DFT results

We ran LDA on Mn3SnC [Pm-3m] (-1% biaxial strain in the (001) plane) and found that its magnetization M is 0.62 Bohr magnetons per atom. In experiments on unstrained Mn3SnC (cubic antiperovskite, Pm-3m), the saturation moment per atom is 0.234 μB (powder, 5 K, SQUID magnetization).
We ran GGA-PBEsol on Ca₂TiCrO₆ [P4/mmm] and found that its magnetization M is 0.20 Bohr magnetons per atom.
We ran r2SCAN+rVV10 on H2NiO2 [P-3m1] (at 2 GPa) and found that its magnetization M is 0.40 Bohr magnetons per atom.
When Sr₄Ti₂CrO₁₀ [I4/mmm] is calculated with r²SCAN, the magnetization M is 0.12 Bohr magnetons per atom.